DFT results

Q: What does LDA give for Hf5CN4 (R-3m) (+0.75% biaxial strain in the (0001) plane)?
A: The volume per atom is 11.4 Å^3/atom.

Q: What does PBE give for ordered Zn0.5Cd0.5GeO3 (R3)?
A: The volume per atom is 11.1 Å^3/atom.

Q: What does r²SCAN give for Pd2Si (Fm-3m) (remark: without LO-TO splitting)?
A: The highest Γ-point phonon frequency is 318 cm^-1.

Task: estimate the r²SCAN result for BCT-ZnO (+3% biaxial strain in the (001) plane).
Answer: lowest q = 0 optical phonon frequency ν_opt (minus sign if imaginary) 73.95 cm^-1

Q: What does PET-OMat-S (machine-learned potential) give for Ti4Nb4C5 (Cm)?
A: The incompressibility is 192 GPa.

Q: What does MACE-MPA-0 (machine-learned potential) give for tetragonal rutile SnO2 (started as Pnnm)?
A: The enthalpy of formation is -1.82 eV/atom.
Measurements on SnO2 (P42/mnm) find a formation enthalpy of -580.7 kJ/mol (tetragonal, 298 K).

Task: estimate the PBEsol result for cubic GeS (Fm-3m).
Answer: volume per atom 19.0 Å^3/atom
Experiment gives GeS (Pnma) a volume of 20.48 Å³/atom (diffraction).

Task: estimate the non-SCC DFTB (tight binding) result for stishovite (SiO2) (P4_2/mnm).
Answer: total energy with respect to the P213 structure 155.8 meV atom⁻¹

Q: What does r²SCAN give for MnBi2PdO6 (C2/c)?
A: The magnetic moment is 0.00 μ_B/atom.

Task: estimate the PET-OMat-S (machine-learned potential) result for NaK3H4 (Pmmm).
Answer: volume per atom 20.9 Å^3/atom

Q: What does PBEsol give for a 2D sheet of Tl2PbGeTe2 (+1.2% uniaxial strain along a shortest lattice vector)?
A: The energy difference ΔE with respect to the unstrained lattice is 0.583 meV atom⁻¹ and the σ2D (uniaxial, tensile positive) is 0.646 N/m.

Task: estimate the MACE-MPA-0 (machine-learned potential) result for IrPtSi2 (Pmn2_1).
Answer: incompressibility 213 GPa